compound	space group	case	functional	remark	result	measured
AuHf3	Pm-3n	-	DFT-r2SCAN	-	cell volume per atom 20.1 A^3/atom	-
BaLaPt4	F-43m	-	DFT-HSE06	doubtful: it includes the strain energy of another functional's geometry	enthalpy of formation -1.01 eV per atom	-
Nb3Se2	I4/mmm	-	r²SCAN+rVV10	-	cell volume per atom 19.6 A^3/atom	-
Mo4W3Nb2	P-3m1	ε_biax = -1% in the (0001) plane	PET-MAD-S 1.6 (machine-learned potential)	without LO-TO splitting	highest-frequency Γ mode without LO–TO splitting 224 1/cm	-
Cd4S3Te	Cm	ε_[100] = -1%, uniaxial	DFT-PBEsol	-	strain energy per atom 0.369 meV/atom; σ_uniaxial (tensile > 0) -0.437 GPa	-
rutile GeO2	P42/mnm	+2% biaxial strain in the (110) plane	DFT-r2SCAN	-	strain energy per atom 14.70 meV/atom; average in-plane stress (σxx + σyy)/2 (tensile > 0) 12.66 GPa	-
VNbC	R3m	-	SOGGA	-	cell volume per atom 12.3 A^3/atom	-
Ti4Ag	I4/mmm	-	DFT-PBEsol	-	C33 158.9 GPa; C44 70.55 GPa; isotropically averaged Drude plasma energy 3.430 eV; ωp (basal plane) 3.510 eV; unscreened plasma frequency along c 3.264 eV; directionally averaged resistivity–mean free path product 11.18 10⁻¹⁶ Ω m²	-
double perovskite ScBa2SbO6	-	ε_biax = +0.75% in the (001) plane	N12	without LO-TO splitting	highest-frequency Γ mode without LO–TO splitting 749 1/cm	-
ZnAu2GeTe4	I-4	constrained to the Ag2ZnGeTe4 lattice	DFT-HSE06	doubtful: the k-points may have missed a band edge, or a crossing of bands	calculated direct gap Eg,dir 0.162 eV	-
InCu2Ga3O6	C2/m	-	DFT-PBEsol	-	polycrystalline shear wave velocity 2.973 km/s; Debye temperature (elastic) 437.7 K	-
SnGe8C	R3m	-	PET-OMAD-S (machine-learned potential)	-	lowest zone-centre optic mode frequency (negative when imaginary) 29.24 1/cm	-
KAs4O6Cl	P6/mmm	-	DFT-r2SCAN	-	lowest zone-centre optic mode frequency (negative when imaginary) 24.75 1/cm	-
AlNaTe2	C2	-	DFT-r2SCAN	-	CBM effective mass 0.84 m_e	-
Ga2Te3	I4_1md	ε_biax = +0.75% in the (001) plane	DFT-r2SCAN	-	ε(0) 9.3	-
Ge5Si	P3m1	ε_[0001] = +1.6%, uniaxial	DFT-PBEsol	-	cell volume per atom 22.5 A^3/atom	-
GaPt2Mg4Si	P-6m2	-	HISS	-	calculated electronic band gap 0.00 eV	-
LaPtSb	P63/mmc	-	DFT-r2SCAN	-	enthalpy of formation -1.34 eV per atom	-
Mg2IrCu3	R-3m	-	mBEEF	-	electronic density of states near the Fermi level (within about 0.2 eV) 0.419 states/eV per atom	-
Pb4O2F2IBr	Cmm2	-	SevenNet-0+D3(BJ) (machine-learned potential)	-	compression modulus 32 GPa	-
LaAgO2	P63/mmc	-	DFT-HSE06	-	cell volume per atom 19.4 A^3/atom	-
AlCu2Au	Pmmm	constrained to the AuCu2Zn lattice	HSE12s+SOC	-	calculated electronic band gap 0.00 eV	-
Ta3NbRh4In2	Amm2	-0.8% biaxial strain in the (010) plane	DFT-r2SCAN	-	d_max from Nb to its first coordination shell 3.331 Å; εzz (z normal to the (010) plane) 0.786 %	-
Cr2Ti	Fd-3m	ε_[111] = +1%, uniaxial	DFT-HSE06	-	cell volume per atom 13.0 A^3/atom	unstrained Cr2Ti (P63/mmc): volume 14.05 Å³/atom (diffraction)